Simulation summary

| Crystal | Space group | System | Functional | Result | measured |
|---|---|---|---|---|---|
| monoclinic Al₂Te₄O₁₁ | P2₁/c, monoclinic | - | r²SCAN, harmonic | lowest zone-center optical phonon frequency from r2SCAN (imaginary modes shown as negative) -38 1/cm; max. phonon frequency at q = 0 (r2SCAN, without NAC) 842 1/cm; lowest cell-doubling phonon frequency (r2SCAN, negative if imaginary) -39 1/cm; frequency of the most unstable phonon mode from r2SCAN (negative, or 0 if all modes are stable) -39 1/cm; maximum phonon energy ħω_max (r²SCAN) 860 1/cm | - |
| orthorhombic Rb₃SbSe₄ | Pnma, orthorhombic | - | r²SCAN+rVV10, harmonic | lowest zone-center optical phonon frequency from r2SCAN (imaginary modes shown as negative) 29 1/cm; max. phonon frequency at q = 0 (r2SCAN, without NAC) 266 1/cm; lowest cell-doubling phonon frequency (r2SCAN, negative if imaginary) 19 1/cm; frequency of the most unstable phonon mode from r2SCAN (negative, or 0 if all modes are stable) 0 1/cm; maximum phonon energy ħω_max (r²SCAN) 271 1/cm; mean phonon wavenumber at the r²SCAN level 102 1/cm | - |
| tetragonal Nb₃Ge₂ | P4/mbm, tetragonal | - | r²SCAN, harmonic | lowest zone-center optical phonon frequency from r2SCAN (imaginary modes shown as negative) 78 1/cm; max. phonon frequency at q = 0 (r2SCAN, without NAC) 288 1/cm; lowest cell-doubling phonon frequency (r2SCAN, negative if imaginary) 68 1/cm; frequency of the most unstable phonon mode from r2SCAN (negative, or 0 if all modes are stable) 0 1/cm; maximum phonon energy ħω_max (r²SCAN) 295 1/cm; mean phonon wavenumber at the r²SCAN level 186 1/cm | - |
| ringwoodite (Mg₂SiO₄) | - | - | r²SCAN, harmonic | lowest zone-center optical phonon frequency from r2SCAN (imaginary modes shown as negative) 209 1/cm; max. phonon frequency at q = 0 (r2SCAN, without NAC) 833 1/cm; lowest cell-doubling phonon frequency (r2SCAN, negative if imaginary) 188 1/cm; frequency of the most unstable phonon mode from r2SCAN (negative, or 0 if all modes are stable) 0 1/cm; maximum phonon energy ħω_max (r²SCAN) 976 1/cm; mean phonon wavenumber at the r²SCAN level 481 1/cm | highest zone-centre phonon 834 cm⁻¹ (Raman) |
| tetragonal CaZrV₂O₈ | I4̄m2, tetragonal | - | r²SCAN, harmonic | lowest zone-center optical phonon frequency from r2SCAN (imaginary modes shown as negative) 88 1/cm; max. phonon frequency at q = 0 (r2SCAN, without NAC) 921 1/cm; lowest cell-doubling phonon frequency (r2SCAN, negative if imaginary) 67 1/cm; frequency of the most unstable phonon mode from r2SCAN (negative, or 0 if all modes are stable) 0 1/cm; maximum phonon energy ħω_max (r²SCAN) 982 1/cm; mean phonon wavenumber at the r²SCAN level 398 1/cm | - |
| hexagonal Li₂Se₂ | P6₃/mmc, hexagonal | - | r²SCAN, harmonic | lowest zone-center optical phonon frequency from r2SCAN (imaginary modes shown as negative) -9 1/cm; max. phonon frequency at q = 0 (r2SCAN, without NAC) 289 1/cm; lowest cell-doubling phonon frequency (r2SCAN, negative if imaginary) 21 1/cm; maximum phonon energy ħω_max (r²SCAN) 362 1/cm | - |
| ScNiGe | Pnma | - | r²SCAN, harmonic | lowest zone-center optical phonon frequency from r2SCAN (imaginary modes shown as negative) 94 1/cm; max. phonon frequency at q = 0 (r2SCAN, without NAC) 289 1/cm; lowest cell-doubling phonon frequency (r2SCAN, negative if imaginary) 70 1/cm; frequency of the most unstable phonon mode from r2SCAN (negative, or 0 if all modes are stable) 0 1/cm; maximum phonon energy ħω_max (r²SCAN) 293 1/cm; mean phonon wavenumber at the r²SCAN level 185 1/cm | - |
| tetragonal BeHgGe₂As₄ | I4̄, tetragonal | - | r²SCAN, harmonic | lowest zone-center optical phonon frequency from r2SCAN (imaginary modes shown as negative) 55 1/cm; max. phonon frequency at q = 0 (r2SCAN, without NAC) 470 1/cm; lowest cell-doubling phonon frequency (r2SCAN, negative if imaginary) 39 1/cm; frequency of the most unstable phonon mode from r2SCAN (negative, or 0 if all modes are stable) 0 1/cm; maximum phonon energy ħω_max (r²SCAN) 474 1/cm; mean phonon wavenumber at the r²SCAN level 199 1/cm | - |
| orthorhombic SrPd | Cmcm, orthorhombic | - | r²SCAN, harmonic | lowest zone-center optical phonon frequency from r2SCAN (imaginary modes shown as negative) 80 1/cm; max. phonon frequency at q = 0 (r2SCAN, without NAC) 142 1/cm; lowest cell-doubling phonon frequency (r2SCAN, negative if imaginary) 46 1/cm; frequency of the most unstable phonon mode from r2SCAN (negative, or 0 if all modes are stable) 0 1/cm; maximum phonon energy ħω_max (r²SCAN) 150 1/cm; mean phonon wavenumber at the r²SCAN level 94 1/cm | - |
| trigonal Al₂CS | P3̄m1, trigonal | - | r²SCAN+rVV10, harmonic | lowest zone-center optical phonon frequency from r2SCAN (imaginary modes shown as negative) 96 1/cm; max. phonon frequency at q = 0 (r2SCAN, without NAC) 882 1/cm; lowest cell-doubling phonon frequency (r2SCAN, negative if imaginary) 21 1/cm; frequency of the most unstable phonon mode from r2SCAN (negative, or 0 if all modes are stable) 0 1/cm; maximum phonon energy ħω_max (r²SCAN) 896 1/cm; mean phonon wavenumber at the r²SCAN level 407 1/cm | - |
| orthorhombic Mo₂BC | Cmcm, orthorhombic | - | r²SCAN, harmonic | lowest zone-center optical phonon frequency from r2SCAN (imaginary modes shown as negative) 148 1/cm; max. phonon frequency at q = 0 (r2SCAN, without NAC) 762 1/cm; lowest cell-doubling phonon frequency (r2SCAN, negative if imaginary) 83 1/cm; frequency of the most unstable phonon mode from r2SCAN (negative, or 0 if all modes are stable) 0 1/cm; maximum phonon energy ħω_max (r²SCAN) 771 1/cm; mean phonon wavenumber at the r²SCAN level 390 1/cm | - |
| Er₂Hf₂O₇ pyrochlore | - | element: Er, at: L | r²SCAN, harmonic | lowest zone-center optical phonon frequency from r2SCAN (imaginary modes shown as negative) 29 1/cm; max. phonon frequency at q = 0 (r2SCAN, without NAC) 808 1/cm; lowest cell-doubling phonon frequency (r2SCAN, negative if imaginary) 30 1/cm; frequency of the most unstable phonon mode from r2SCAN (negative, or 0 if all modes are stable) 0 1/cm; maximum phonon energy ħω_max (r²SCAN) 814 1/cm; mean phonon wavenumber at the r²SCAN level 320 1/cm | - |
| tetragonal CaCoC | P4₂/mmc, tetragonal | - | r²SCAN, harmonic | lowest zone-center optical phonon frequency from r2SCAN (imaginary modes shown as negative) 122 1/cm; max. phonon frequency at q = 0 (r2SCAN, without NAC) 763 1/cm; lowest cell-doubling phonon frequency (r2SCAN, negative if imaginary) 66 1/cm; frequency of the most unstable phonon mode from r2SCAN (negative, or 0 if all modes are stable) 0 1/cm; maximum phonon energy ħω_max (r²SCAN) 838 1/cm; mean phonon wavenumber at the r²SCAN level 312 1/cm | - |
| rhombohedral SrSn₃S₄ | R3̄m, rhombohedral | - | r²SCAN+rVV10, harmonic | lowest zone-center optical phonon frequency from r2SCAN (imaginary modes shown as negative) -37 1/cm; max. phonon frequency at q = 0 (r2SCAN, without NAC) 255 1/cm; lowest cell-doubling phonon frequency (r2SCAN, negative if imaginary) -84 1/cm; frequency of the most unstable phonon mode from r2SCAN (negative, or 0 if all modes are stable) -84 1/cm; maximum phonon energy ħω_max (r²SCAN) 274 1/cm | - |
| hexagonal Mg₂PtSi | P6₃/mmc, hexagonal | - | r²SCAN, harmonic | lowest zone-center optical phonon frequency from r2SCAN (imaginary modes shown as negative) 77 1/cm; max. phonon frequency at q = 0 (r2SCAN, without NAC) 337 1/cm; lowest cell-doubling phonon frequency (r2SCAN, negative if imaginary) 54 1/cm; frequency of the most unstable phonon mode from r2SCAN (negative, or 0 if all modes are stable) 0 1/cm; maximum phonon energy ħω_max (r²SCAN) 415 1/cm; mean phonon wavenumber at the r²SCAN level 216 1/cm | - |
| orthorhombic ScTe₅ | Cmcm, orthorhombic | - | r²SCAN+rVV10, harmonic | lowest zone-center optical phonon frequency from r2SCAN (imaginary modes shown as negative) 25 1/cm; max. phonon frequency at q = 0 (r2SCAN, without NAC) 249 1/cm; lowest cell-doubling phonon frequency (r2SCAN, negative if imaginary) 7 1/cm; frequency of the most unstable phonon mode from r2SCAN (negative, or 0 if all modes are stable) 0 1/cm; maximum phonon energy ħω_max (r²SCAN) 249 1/cm; mean phonon wavenumber at the r²SCAN level 108 1/cm | - |